First-principles data

Li2CdSnS4 (space group I-42m) (+3% biaxial strain in the (001) plane, other dimensions held) was studied in HSE06, where its calculated band gap equals 2.77 eV. Experiment gives unstrained Li2CdSnS4 (Pmn21) a band gap of 3.26 eV (powder, diffuse reflectance).

Ga$_3$BP$_4$ (space group P$\bar{4}$m2, No. 115) (+1.5% biaxial strain in the (001) plane) was studied in MACE-MPA-0+D3(BJ) (machine-learned potential), where its lowest optical phonon frequency at Γ (imaginary shown as negative) equals 79.15 cm-1.

SnRbK$_3$GeAs$_4$ (space group P1, No. 1) was studied in PBEsol, where its E$_{form}$ equals -0.38 eV atom⁻¹.

Within PBEsol, Ga$_2$SbS$_4$ (space group I4/m, No. 87) is found to have a volume of 22.4 Å³/atom.

TaSc$_6$SbO$_2$ (space group Fm$\bar{3}$m, No. 225) was studied in r2SCAN+rVV10, where its volume equals 17.2 Å³/atom.

Rh$_2$Ti$_2$SbAs (space group P$\bar{4}$m2, No. 115) was studied in r2SCAN, where its E$_{form}$ equals -0.96 eV atom⁻¹.

Within PBEsol, the lithium iron bromide LiFeBr$_4$ (space group I$\bar{4}$, No. 82) is found to have a bulk modulus B of 6 GPa.

Within PET-OMat-S (machine-learned potential), the zinc molybdenum oxide ZnMoO$_4$ (space group P2/c, No. 13) (-4.5% biaxial strain in the (100) plane) is found to have a volume of 10.8 Å³/atom. In experiments on unstrained ZnMoO4 (P-1), the volume is 14.27 Å³/atom (diffraction).